{"compound": "Al₆As₅Sb", "space_group": "P3m1", "method": "HSE03", "calculated largest gap near EF [eV]": 1.040, "calculated HOMO-LUMO gap [eV]": 1.040}
{"compound": "CoYF₅", "space_group": "C2/c", "method": "DFT-HSE06", "calculated largest gap near EF [eV]": 5.027, "calculated HOMO-LUMO gap [eV]": 5.027, "largest atomic spin magnetic moment [μ_B]": 2.726}
{"compound": "Mo₃WS₄Se₄", "space_group": "Pmm2", "system": "Bi-for-Se substitution (Bi_Se) (next to 3 Mo), 1 in 8", "method": "DFT-HSE06", "calculated largest gap near EF [eV]": 0.774, "calculated HOMO-LUMO gap [eV]": 0.000, "net magnetic moment of the simulation cell (spin only) [μ_B]": 1, "largest atomic spin magnetic moment [μ_B]": 0.211}
{"compound": "cubic AlN", "space_group": "F-43m", "system": "Hf-for-Al substitution (Hf_Al), 12.5% Hf", "method": "DFT-HSE06", "calculated largest gap near EF [eV]": 4.276, "calculated HOMO-LUMO gap [eV]": 0.000, "experiment": "undoped AlN (zinc blende, F-43m): band gap = 5.34 eV (indirect)"}
{"compound": "Sr₃RaS₄", "space_group": "Cmmm", "system": "Lu-for-Sr substitution (Lu_Sr) (site 1 of 2), 1 in 12", "method": "DFT-PBEsol", "calculated largest gap near EF [eV]": 2.070, "calculated HOMO-LUMO gap [eV]": 0.000}
{"compound": "Ga₂Se₂Te", "space_group": "I4₁md", "system": "Hf-for-Ga substitution (Hf_Ga), 1 in 12", "method": "DFT-r2SCAN", "calculated largest gap near EF [eV]": 1.585, "calculated HOMO-LUMO gap [eV]": 0.000}
{"compound": "Ba₂GeO₂Te₂", "space_group": "P2₁/m", "method": "MS-PBEl", "calculated largest gap near EF [eV]": 1.252, "calculated HOMO-LUMO gap [eV]": 1.252}
{"compound": "tetragonal SrHfO3", "space_group": "I4/mcm", "system": "Au substituting for Hf, 1 in 8", "method": "HSE12s", "calculated largest gap near EF [eV]": 1.918, "calculated HOMO-LUMO gap [eV]": 1.214, "net magnetic moment of the simulation cell (spin only) [μ_B]": 1, "largest atomic spin magnetic moment [μ_B]": 0.440, "experiment": "undoped SrHfO3 (cubic perovskite, Pm-3m): band gap = 6.1 eV"}
{"compound": "Ba₄As₂ClI", "space_group": "P2/m", "system": "Br-for-Cl substitution (Br_Cl), 1 in 4", "method": "evGW0@r²SCAN", "calculated largest gap near EF [eV]": 2.053, "calculated HOMO-LUMO gap [eV]": 2.053}
{"compound": "IrBa₂O₄", "space_group": "P4/mmm", "method": "CAM-B3LYP", "remark": "not the ground state", "calculated largest gap near EF [eV]": 4.897, "calculated HOMO-LUMO gap [eV]": 4.897, "largest atomic spin magnetic moment [μ_B]": 1.475, "experiment": "IrBa2O4 (I4/mmm): band gap = 0.11 eV (film, 295 K, optical absorption edge), ordered moment = 0.34 μB (for Ir, muon spin rotation)"}
{"compound": "MgSiO₃ post-perovskite", "space_group": "Cmcm", "system": "Pt-for-Si substitution (Pt_Si), 16.7% Pt", "method": "DFT-HSE06", "calculated largest gap near EF [eV]": 4.369, "calculated HOMO-LUMO gap [eV]": 4.369, "experiment": "undoped MgSiO3 (enstatite, Pbca): band gap = 8.8 eV (300 K, normal-incidence specular reflectance)"}
{"compound": "fergusonite TaYO₄", "space_group": "C2/c", "system": "Fe-for-Ta substitution (Fe_Ta), 1 in 4", "method": "HISS", "calculated largest gap near EF [eV]": 2.975, "calculated HOMO-LUMO gap [eV]": 2.975, "net magnetic moment of the simulation cell (spin only) [μ_B]": 3, "largest atomic spin magnetic moment [μ_B]": 2.799, "experiment": "undoped TaYO4 (C2/c): band gap = 5.0 eV (transmittance)"}
{"compound": "Ag3VSe4", "space_group": "P-43m", "method": "DFT-HSE06", "calculated largest gap near EF [eV]": 1.572, "calculated HOMO-LUMO gap [eV]": 1.572}
{"compound": "AlAgMg₂S₄", "space_group": "I-42m", "system": "Na-for-Mg substitution (Na_Mg), 1 in 10", "method": "DFT-HSE06", "calculated largest gap near EF [eV]": 3.187, "calculated HOMO-LUMO gap [eV]": 0.094, "net magnetic moment of the simulation cell (spin only) [μ_B]": 1, "largest atomic spin magnetic moment [μ_B]": 0.070}
{"compound": "In₂BaO₄", "space_group": "Fd-3m", "system": "neutral O monovacancy (V_O), 28-atom cell", "method": "DFT-r2SCAN", "calculated largest gap near EF [eV]": 1.336, "calculated HOMO-LUMO gap [eV]": 1.336, "experiment": "undoped In2BaO4 (monoclinic, P21/c): band gap = 2.8 eV (powder, diffuse reflectance)"}
{"compound": "Na₆S₂O₉", "space_group": "I4/mmm", "method": "DSH", "calculated largest gap near EF [eV]": 7.403, "calculated HOMO-LUMO gap [eV]": 7.403}